Calculations on As substituting for Se (next to 3 Ti) in TiMoS2Se2 (space group P3m1) (1 in 8) with PET-OMat-S (machine-learned potential) (remark: doubtful: it includes the strain energy of another functional's geometry) yield a substitutional energy of 1.7 eV.
Calculations on an In(Ga) center (site 5 of 5) in AlGa5Sb6 (space group No. 1) (1 in 10) with optB88-vdW yield a calculated energy separation between the highest filled and lowest empty states of 0.027 eV.
With r2SCAN, we obtain for ordered AgI0.5Br0.5 (space group No. 123) a cell volume per atom of 27 Å3/atom.
Calculations on SnZnMgO4 (space group No. 26) with revPBE+U (remark: doubtful: it includes the strain energy of another functional's geometry) yield a mixing enthalpy with respect to Pbam Mg2SnO4 and Pbam Zn2SnO4 of 7.541 meV/atom.
With PBEsol, we obtain for In2Al3Sb5 (space group Imm2) an effective mass of electrons of 0.04 m_e.
With PW91, we obtain for WTiSi4(1 1 0) surface (space group No. 22) (8.2 Å film) a calculated E_gap of 0.0 eV.
Experimentally, NbN (phase not stated) has a work function of 3.92 eV. Calculations on the (10-10) surface of delta′-NbN (space group P63/mmc) (7.7 Å film) with PBE yield a WF of 3.6 eV.
With SevenNet-l3i5 (machine-learned potential), we obtain for RuCuAl4 (space group R-3m) a K0 of 93 GPa.
With optB88-vdW, we obtain for the (001) surface of rock-salt TlBr (space group Fm-3m) (16.9 Å film) a surface formation energy of 0.2 J m⁻².
Calculations on a neutral Zn interstitial in MgCd3Zn4O8 (space group P3m1) (32-atom cell) with RPBE yield a calculated maximum gap around the Fermi energy of 0.253 eV and a calculated energy separation between the highest filled and lowest empty states of 0.000 eV.
Calculations on the (110) surface of chalcopyrite MgSiN2 (space group I-42d) (8.2 Å film) with r2SCAN (remark: doubtful: it includes the strain energy of another functional's geometry) yield a surface formation energy of 2.3 J m⁻².
Calculations on a V(Ta)^{0} center in a sheet of tantalum(IV) selenide (36-atom cell, Se-rich) with r2SCAN (remark: doubtful: it includes the strain energy of another functional's geometry) yield a ΔEf of 0.0 eV.
Calculations on a B(N) center in NbHfCN (space group No. 160) (1 in 7) with r2SCAN yield a lattice parameter a of 3.194 Å, a c-axis lattice parameter of 15.74 Å, an average of the 6 shortest interatomic distances from the doping site of 2.269 Å and a change in average atomic volume of 1.050 %.
With LDA, we obtain for ordered InP0.5Sb0.5 (space group No. 156) a lattice parameter a of 4.330 Å, a c-axis lattice parameter of 7.161 Å, a density of 5.461 g/cc, an avg. NN distance rNN of 2.600 Å and a separation of the closest pair of atoms of 2.533 Å.
As measured, Cs2AgInBr6 (Fm-3m) has a = 11 Å (cubic double perovskite, powder, XRD). With PBEsol, we obtain for double perovskite Cs2AgInBr6 (space group Fm-3m) a lattice parameter a of 10.91 Å.
Calculations on GaAl2In2As5 (space group No. 5) with vdW-DF yield a mixing enthalpy with respect to C2 In2Ga3As5 and C2 In2Al3As5 of 1.715 meV/atom.
With PBE, we obtain for Ga3AlSc6N10 (space group No. 38) a cell volume per atom of 11 Å3/atom.
With revTPSS, we obtain for a V(O)^{0} center (site 1 of 2) in ordered Ge0.5Si0.5O2 (space group No. 20) (24-atom cell, from the pure elements) (remark: doubtful: it includes the strain energy of another functional's geometry) a ΔEf of 3.7 eV.
With PET-OMat-S (machine-learned potential), we obtain for AlGaNiRu (space group No. 99) a K0 of 169 GPa.
When Zr2Cu (I4/mmm) is measured, the band gap is 0 eV (a metal, no gap). With MS2, we obtain for MoSi2-type Zr2Cu a calculated E_gap of 0.0 eV.
With LDA, we obtain for a nanosheet of ordered GaSe0.5S0.5 (space group No. 186) (1 layer) (remark: doubtful) an E_vac − E_VBM of 5.8 eV.
Calculations on an As(Ge) center (site 3 of 5) in ordered Si0.5Ge0.5 (space group No. 160) (1 in 20) with PBEsol yield a substitutional energy of 0.4 eV.
Calculations on CoNiSi4 (space group No. 166) with PBE yield an E_form of -0.4 eV/atom.
With PBEsol, we obtain for GaInS2Te(0 1 0) surface (space group No. 44) (7.5 Å film) a surface formation energy of 0.3 J m⁻².